First-principles data

PET-OMAD-S (machine-learned potential) gives Ti<sub>3</sub>C<sub>2</sub> [R3m] a V/N of 11.8 Å3/atom.

DFT-PBE gives AlGa<sub>3</sub>InN<sub>5</sub> [P1] (P1 order with 60% unlike pairs) a V/N of 12.3 Å3/atom.

Experiment gives unstrained CaF2 (Fm-3m) a smallest direct gap of 12.1 eV (far-UV reflectance). DFT (LDA) predicts that cubic CaF<sub>2</sub> (-0.5% biaxial strain in the (111) plane) has a computed minimum vertical band gap of 7.676 eV.

PET-MAD-S 1.6 (machine-learned potential) predicts that Ta3VO10 [Pm] (+1.5% biaxial strain in the (100) plane, other dimensions held) has a lowest Γ-point phonon frequency excluding acoustic modes (imaginary reported as negative) of -195.1 cm^-1.

optB88-vdW gives GaLiSSe [P-6m2] (on the lattice of InGaSSe) a N(E) within ~0.2 eV of E<sub>F</sub> of 0.560 states/eV per atom.

MACE-MPA-0 (machine-learned potential) gives Zr<sub>3</sub>GeO<sub>8</sub> [P2/m] a B<sub>0</sub> of 191 GPa.

HSE06@PBE predicts that GaIn<sub>3</sub>P<sub>2</sub>As<sub>2</sub> [Cm] (-0.5% uniaxial strain along [010]) has a computed E<sub>gap</sub> of 0.84 eV.

PW91 gives Ga4PAs3 [P3m1] (at 3 GPa) an orientationally averaged effective hole mass (harmonic average) of 0.120 m_e.

DFT (LDA) predicts that LiW3S6 [P-3m1] has a computed E<sub>gap</sub> of 0.00 eV.

DFT-PBE predicts that Ag<sub>2</sub>O<sub>3</sub> [Fdd2] (+2.4% uniaxial strain along [001], other dimensions held) has a m<sub>e</sub>* of 1.05 m_e.

As measured, ZnS (F-43m) has a volume of 19.84 Å³/atom (diffraction). DFT-PBEsol gives zinc-blende ZnS [F-43m] a V/N of 19.2 Å3/atom.

hybrid DFT (HSE06) predicts that FeSeO<sub>4</sub> [Cmcm] (remark: not the ground state) has a magnetic moment per atom of 0.33 μB/atom.

DFT-PBE gives LiCdPO4 [I-4] a B<sub>0</sub> of 58 GPa.

Experiment gives TaYO4 (P2/c) a volume of 12.21 Å³/atom (diffraction). DFT (r2SCAN) gives M'-TaYO<sub>4</sub> [P2/c] a V/N of 12.3 Å3/atom.

DFT (r2SCAN) gives Sr2TiNbO6 [P4/mmm] (+0.8% uniaxial strain along [110]) a ⟨ε<sub>⊥</sub>⟩ of -0.219 %.

PBE+U predicts that Rb3FeF5 [P4/mbm] has a length of lattice vector a of 7.560 Å and a c lattice constant of 6.613 Å.

hybrid DFT (HSE06) predicts that CoZnO2 [P1] has a max. atomic spin moment m<sub>s</sub> of 2.489 μB.

DFT-PBE gives Ba<sub>4</sub>OBr<sub>6</sub> [P6<sub>3</sub>mc] (-2.25% uniaxial strain along [0001], other dimensions held) a ⟨d<sub>NN</sub>⟩ of 2.977 Å, a shortest bond length from O to its first coordination sphere of 2.543 Å and a longest O bond length in the first coordination shell of 2.569 Å.

PET-MAD-S 1.6 (machine-learned potential) predicts that ordered PbS<sub>0.5</sub>Se<sub>0.5</sub> [P2/m] (+2% biaxial strain in the (010) plane) has a lowest Γ-point phonon frequency excluding acoustic modes (imaginary reported as negative) of -47.63 cm^-1.

PET-OMat-S (machine-learned potential) predicts that chalcopyrite ZnGeAs<sub>2</sub> has an isotropic shear modulus μ (Hill approximation) of 37.75 GPa, a modulus of elasticity (Hill average) of 92.86 GPa, an elastic tensor component C<sub>11</sub> of 90.89 GPa, an elastic tensor component C<sub>12</sub> of 40.35 GPa, an elastic tensor component C<sub>13</sub> of 39.97 GPa and an elastic tensor component C<sub>33</sub> of 93.22 GPa.

DFT-PBEsol gives SnSi5C6 [P3m1] (-2% uniaxial strain along [1-100]) (remark: doubtful: the gap is so narrow that the bands may be inverted) an orientationally averaged effective hole mass (harmonic average) of 0.600 m_e.

PBE+D3(BJ) predicts that Ga2TeSe [P-6m2] (-2% uniaxial strain along [11-20]) has a V/N of 26.9 Å3/atom.

WC gives Al<sub>3</sub>NP<sub>2</sub> [P3m1] (on the lattice of Ga3NP2) (remark: doubtful: the gap is so narrow that the bands may be crossed or inverted) a computed minimum vertical band gap of 0.075 eV.

DFT-PBE gives hcp Mg [P6<sub>3</sub>/mmc] (+3% biaxial strain in the (10-10) plane) a N(E) within ~0.2 eV of E<sub>F</sub> of 0.424 states/eV per atom and a mean in-plane stress σ<sub>∥</sub> (positive = tensile) of 1.822 GPa.

DFT-PBE gives CdAlInO<sub>4</sub> [R3m] (on the lattice of InAlZnO4) a lowest Γ-point phonon frequency excluding acoustic modes (imaginary reported as negative) of 58.52 cm^-1.

CHGNet 0.3.0+D3(BJ) (machine-learned potential) predicts that InAsO<sub>4</sub> [P3<sub>1</sub>21] (+1.6% biaxial strain in the (0001) plane) has a V/N of 14.2 Å3/atom.

PET-OMat-S (machine-learned potential) predicts that ordered Mg<sub>0.5</sub>Zn<sub>0.5</sub>O [P3m1] (+1% biaxial strain in the (0001) plane) (remark: without LO-TO splitting) has a highest phonon wavenumber at q = 0 (without LO–TO splitting) of 506 cm^-1.

PBE+D3(BJ) gives SbGaSe2Te [R3m] a formation energy from the elements of -0.26 eV atom⁻¹.

PET-OMAD-S (machine-learned potential) gives ordered ZnS<sub>0.8</sub>Se<sub>0.2</sub> [R3m] (-2.25% uniaxial strain along [11-20]) an energy difference ΔE with respect to the unstrained lattice of 2.889 meV atom⁻¹ and an axial stress under uniaxial loading (tensile positive) of -2.085 GPa.

DFT-PBE gives ordered SnS<sub>0.6</sub>Se<sub>0.4</sub> [Imm2] (on the lattice of Pb5S3Se2) (remark: doubtful: the gap is so narrow that the bands may be inverted) an orientationally averaged effective hole mass (harmonic average) of 0.118 m_e.

DFT (LDA) predicts that ordered Ge<sub>0.5</sub>Si<sub>2.5</sub>N<sub>4</sub> [Pm] (-0.8% biaxial strain in the (010) plane) has a longest N bond length in the first coordination shell of 1.815 Å and an out-of-plane strain ε<sub>⊥</sub> for the (010) orientation of 0.368 %.

DFT-PBEsol predicts that AlGaInN<sub>3</sub> [Cm] (-1.5% biaxial strain in the (001) plane) has a V/N of 12.2 Å3/atom.